DFT results

Crystal, Symmetry, Case, Functional, Remark, Result, measured
silver indium tungstate, "P2/c, no. 13", -, hybrid DFT (HSE06), -, net magnetic moment μ 0.00 μB/atom, -
YBi₁₅O₂₄, "Pm, no. 6", -, r²SCAN+rVV10, -, formation energy per atom -1.47 eV atom⁻¹, -
Rh2Au2Hg2Cd3, Cmmm, -, DFT (PBEsol), -, net magnetic moment μ 0.00 μB/atom, -
germanium monoselenide, "R-3m, no. 166", -, r²SCAN+rVV10, -, mean atomic volume 23.7 Å³ per atom, GeSe (Pnma): volume = 22.91 Å³/atom (diffraction)
Sr₁₅LaCr₁₅TaO₆₄, "P-4, no. 81", -, DFT (r2SCAN), -, ρ_calc 4.28 g/cc; decomposition energy ΔE_d (compound minus competing phases) 27 meV per atom; cohesive energy E_c 5.41 eV atom⁻¹, -
NaSi₂N₃, "Imm2, no. 44", -, r²SCAN+rVV10, -, self-trapped hole (STH) binding energy 0.15 eV; position of the hole polaron level relative to the valence band edge 0.95 eV, -
KGa3O5, Pna21, (100) surface, DFT (r2SCAN), -, γ_surf 0.80 J/m², -
alpha-cuprous aluminum chloride, -, -, hybrid DFT (HSE06), -, net magnetic moment μ 0.00 μB/atom, -
Rb₂BeSiTe₂Se₂, "Cc, no. 9", -, r²SCAN+rVV10, -, net magnetic moment μ 0.00 μB/atom, -
lanthanum dioxycarbonate, "C2/c, no. 15", (11-1) surface, DFT (r2SCAN), -, γ_surf 0.88 J/m², -
sodium cerate, "C2/m, no. 12", -, DFT (r2SCAN), -, bulk elastic modulus 70 GPa, -
NpHO, R-3m, (0001) surface, DFT (r2SCAN), "on (0001), next to Np", r2SCAN H₂(g) dissociative chemisorption barrier 1.61 eV; r2SCAN dissociative adsorption energy of H₂ (adjacent fragments) 0.89 eV; r2SCAN transition-state energy for H₂ dissociation 1.61 eV, -
Rb₂CaSnO₄, "Pbcm, no. 57", -, r²SCAN+rVV10, -, net magnetic moment μ 0.00 μB/atom, -
TiAl2Si, Pmma, (001) surface, "BEEF-vdW, on RPBE's structures", -, energy of adsorption E_ad of hydrogen at the BEEF-vdW level -0.05 eV; energy of adsorption E_ad of nitrogen at the BEEF-vdW level -1.48 eV; E_ads(H) − E_ads(N) (BEEF-vdW) 1.44 eV, -
LaPd₃S₄, "Pm-3n, no. 223", (211) surface, RPBE, -, RPBE adsorption energy of O 0.81 eV; *CO adsorption energy ΔE from RPBE -0.78 eV; E_ads(O) − E_ads(CO) (RPBE) 1.59 eV, -
γ-Fe₂WO₆, -, -, r²SCAN+U, -, formation energy per atom -1.91 eV atom⁻¹, -
Ge₂Si₁₇, "Imma, no. 74", -, hybrid DFT (HSE06), -, calculated E_g (direct) 0.86 eV; calculated band-gap energy (incl. SOC) 0.82 eV; ρ_calc 2.67 g/cc; decomposition energy ΔE_d (compound minus competing phases) 5 meV per atom, -
Na₃BiO₄, "P2/c, no. 13", (10-1) surface, DFT (r2SCAN), -, γ_surf 0.61 J/m², -
BaSr₅O₆, "C2/m, no. 12", -, DFT (r2SCAN), -, ρ_calc 5.20 g/cc; decomposition energy ΔE_d (compound minus competing phases) 16 meV per atom; cohesive energy E_c 5.26 eV atom⁻¹, -
SrThCu₂Ge₂N₂, "P4mm, no. 99", (111) surface, DFT (r2SCAN), "on the second side of (111), nearest to N and Th", DFT-r2SCAN reaction barrier for NH₃ dissociation from the adsorbed molecular precursor 0.79 eV; r2SCAN transition-state energy for NH₃ dissociation -0.24 eV; r2SCAN dissociative adsorption energy of NH₃ (adjacent fragments) -0.51 eV, -
germanium(IV) sulfide, "P4₂/nmc, no. 137", ISPIN = 1, r²SCAN+rVV10, -, formation energy per atom -0.37 eV atom⁻¹, "GeS2 (P21/c): formation enthalpy = -125 kJ/mol (at 298 K, by fluorine bomb calorimetry)"
Sc₃AsSe₃, "I4₁32, no. 214", -, DFT (r2SCAN), -, mean atomic volume 23.2 Å³ per atom, -
K2Ag2PdTe3, P4/nmm, -, r²SCAN+rVV10, -, net magnetic moment μ 0.00 μB/atom, -
Li₃Mg₂Ni₂, "R-3m, no. 166", -, DFT (r2SCAN), -, ρ_calc 3.05 g/cc; cohesive energy E_c 2.46 eV atom⁻¹; electronic DOS g(E_F) 0.464 per eV per atom, -